Calculated properties

We ran HSE06@PBE on Li2TaNbSe6 [R3] and found that its theoretical E_g is 1.44 eV. We ran PBEsol+SOC on LiNi2Sn [Fm-3m] (-1% biaxial strain in the (110) plane) and found that its theoretical E_g is 0.00 eV. When AuAlO2 [R-3m] is calculated with DFT-PBE, the theoretical E_g is 0.59 eV. When Pd [Fm-3m] (+0.5% uniaxial strain along [111]) is calculated with DFT-r2SCAN, the theoretical E_g is 0.00 eV. In the lab, unstrained Pd (Fm-3m) shows a band gap of 0 eV (a metal, no gap). We ran DFT-PBE on monoclinic Sn₂Cu₃Ni₃ [Pm] and found that its theoretical E_g is 0.00 eV. We ran HSE06@PBE on cinnabar CdTe [P3121] (on the lattice of HgTe) and found that its theoretical E_g is 0.93 eV. In the lab, unstrained CdTe (cubic, F-43m) shows a band gap of 1.45 eV. When a nanosheet of ordered MoSe₀.₅S₁.₅ (uniaxial strain of +1.2% parallel to the shortest primitive vector) is calculated with DFT-PBE, the theoretical E_g is 1.51 eV. When vacancy-ordered double perovskite rubidium hafnium chloride [Fm3̄m] is calculated with DFT-PBEsol, the theoretical E_g is 4.09 eV. When hexagonal ordered Mo₀.₅W₀.₅S₂ [P6̄m2] (+1% equibiaxial strain in (0001)) is calculated with GW (G0W0@LDA), the theoretical E_g is 1.19 eV. As measured, unstrained Mo0.5W0.5S2 (alloy, P63/mmc) has a band gap of 1.4 eV (photoluminescence at ambient conditions). When Hg2ZnS2Se [P3m1] (-3% uniaxial strain along [1-100]) is calculated with r2SCANh+D4 (remark: doubtful: the step to a band edge, which was taken from another method's bands, may not hold here), the theoretical E_g is 0.20 eV. We ran DFT-PBE on tetragonal SiS2 [I-42d] (-4.5% uniaxial strain along [100]) and found that its theoretical E_g is 2.84 eV. When tetragonal ordered W₀.₅Mo₀.₅O₃ [P4mm] is calculated with DFT-r2SCAN, the theoretical E_g is 0.47 eV. We ran GW (G0W0@PBEsol) on rhombohedral MoSTe [R3m] (+2.4% equibiaxial strain in (0001)) and found that its theoretical E_g is 0.55 eV. When orthorhombic SnMgO₂ [Imma] (Imma-type ordering) is calculated with HSE06+D3(BJ), the theoretical E_g is 2.63 eV. We ran DFT-r2SCAN on Pb2BiTaO6 [Pmm2] and found that its theoretical E_g is 1.58 eV. We ran DFT-HSE06 on orthorhombic ordered CsSnCl₁.₅Br₁.₅ [Pmm2] (+1.2% equibiaxial strain in (001)) and found that its theoretical E_g is 1.47 eV. In the lab, unstrained CsSnCl1.5Br1.5 (alloy, Pm-3m) shows a band gap of 2.26 eV (diffuse reflectance). When zinc-blende ZnS [F-43m] is calculated with HSE06@PBE, the theoretical E_g is 3.14 eV. Experiment gives it a band gap of 3.6 eV (sphalerite). When beta-lithium nitride [P6₃/mmc] (+2.25% equibiaxial strain in (101̄0)) is calculated with HSE06@PBE, the theoretical E_g is 2.26 eV. When unstrained Li3N (P6/mmm) is measured, the band gap is 2.2 eV (300 K). We ran rev-vdW-DF2 on cubic tin telluride (remark: doubtful: the gap is so narrow that the bands may be crossed or inverted) and found that its theoretical E_g is 0.07 eV. Measurements on it find a band gap of 0.18 eV (rock salt). When tetragonal Hf₂CN [P4/mmm] (+1% equibiaxial strain in (100)) is calculated with WC, the theoretical E_g is 0.00 eV. We ran DFT-PBEsol on rhombohedral InSc₆N₇ [R3̄m] (+3% biaxial strain in (0001), no Poisson relaxation) and found that its theoretical E_g is 0.23 eV. When orthorhombic RuS₂ (ruthenium disulfide) [Pnnm] is calculated with DFT-PBE, the theoretical E_g is 0.80 eV. When RuS2 (Pa-3) is measured, the band gap is 1.3 eV. We ran DFT-HSE06 on trigonal ordered Ge₀.₃₇₅Si₀.₆₂₅ [P3m1] (-0.5% equibiaxial strain in (0001)) and found that its theoretical E_g is 0.98 eV. We ran revPBE on cubic ScZr₃ [Pm3̄m] (keeping the CeZr₃ lattice) and found that its theoretical E_g is 0.00 eV. We ran GW (G0W0@PBE) on rhombohedral BiSbS₃ [R3m] and found that its theoretical E_g is 0.71 eV. We ran HSE06@PBE on monoclinic In₆TeSe₂S₃ [Cm] (-3.6% axial strain in the [100] direction) and found that its theoretical E_g is 1.22 eV. We ran PBE+D3(BJ) on monoclinic GaSb₃Se₃Te₃ [Cm] (keeping the ScSb₃Se₃Te₃ lattice) and found that its theoretical E_g is 0.00 eV. We ran HSE06@PBE on 1T-SnSe2 [P-3m1] (+1% biaxial strain in the (0001) plane) and found that its theoretical E_g is 0.83 eV. Experimentally, unstrained SnSe2 (P-3m1) has a band gap of 1.0 eV. When GaN (gallium nitride) (+2% biaxial strain in (0001), no Poisson relaxation) is calculated with HSE06+D3(BJ), the theoretical E_g is 2.66 eV. In experiments on unstrained GaN (P63mc), the band gap is 3.39 eV (bulk). When trigonal ordered TlGaS₀.₂₅Se₁.₇₅ [P3m1] is calculated with HSE06@PBE, the theoretical E_g is 0.29 eV. When H4MgZnO4 [C2/m] (on the lattice of H4MgCdO4) is calculated with DFT (LDA), the theoretical E_g is 2.48 eV. When rhombohedral BaTiO3 [R3m] (at 6 GPa) is calculated with HSE03, the theoretical E_g is 3.48 eV. Experimentally, BaTiO3 (P4mm) has a band gap of 3.3 eV (n-type).